Computed values

Calculations on Zn substituting for Al in AlBN2 [P-4m2] (1 in 8) with r²SCAN (remark: doubtful: it includes the strain energy of another functional's geometry) yield a substitution energy of 4.1 eV. Calculations on a (111)-oriented L12 LaPb3 surface [Pm-3m] (5.7 Å film) with GGA-PBE yield a mean distance to the closest neighbouring atom of 3.420 Å, a vertical distance between the film's topmost and bottommost nuclei of 2.856 Å and a shortest interatomic distance of 3.394 Å. Calculations on a (010)-oriented As2Ga3Sb surface [Cc] (3.6 Å film) with GGA-PBEsol yield a mean distance to the closest neighbouring atom of 2.457 Å, a vertical distance between the film's topmost and bottommost nuclei of 2.316 Å and a shortest interatomic distance of 2.425 Å. With HSE06@PBE, we obtain for the (010) surface of Li3Ga2AlO6 [C2/m] (13.0 Å film) a theoretical lowest direct bandgap of 4.434 eV. With GGA-PBEsol, we obtain for a (010)-oriented ordered Ga0.5Al0.5Sb surface [Cm] (5.5 Å film) an average DOS within approximately ±0.2 eV of the Fermi level of 0.271 states/eV per atom. With r²SCAN, we obtain for a phosphorus-for-oxygen substitution (next to 1 Ga and 3 In) in GaInO4Zn [R3m] (1 in 16) a substitution energy of 6.9 eV. Calculations on Ca2HfO6Ru [I4/m] with GGA-PBE yield a total magnetic moment per atom of 0.2 μ_B/atom. Calculations on ilmenite-type MgO3Sn with HSE06@PBE yield a theoretical lowest direct bandgap of 4.599 eV. Calculations on Hf2KLaO6 [I-42m] with GGA-PBEsol yield a formation energy from the elements of -3.3 eV per atom. With GGA-PBEsol, we obtain for PtTe [R-3m] a V/N of 22 Å³/atom. Experimentally, PtTe (R-3m) has a volume of 22.65 Å³/atom (diffraction). With r²SCAN, we obtain for ordered InAs0.25P0.5Sb0.25 [P-42m] a volumetric mass density of 5.203 g/cm^3, a mean distance to the closest neighbouring atom of 2.623 Å, a cell length a of 6.115 Å, a lattice parameter c of 6.128 Å, an average nearest-neighbor distance around P (CN = 4) of 2.595 Å and an average nearest-neighbor distance around As (CN = 4) of 2.654 Å. Calculations on Cu substituting for Ge in Co3NiGeSi3 [R3] (1 in 4) with r2SCAN+SOC yield an average DOS within approximately ±0.4 eV of the Fermi level of 0.311 states/eV per atom.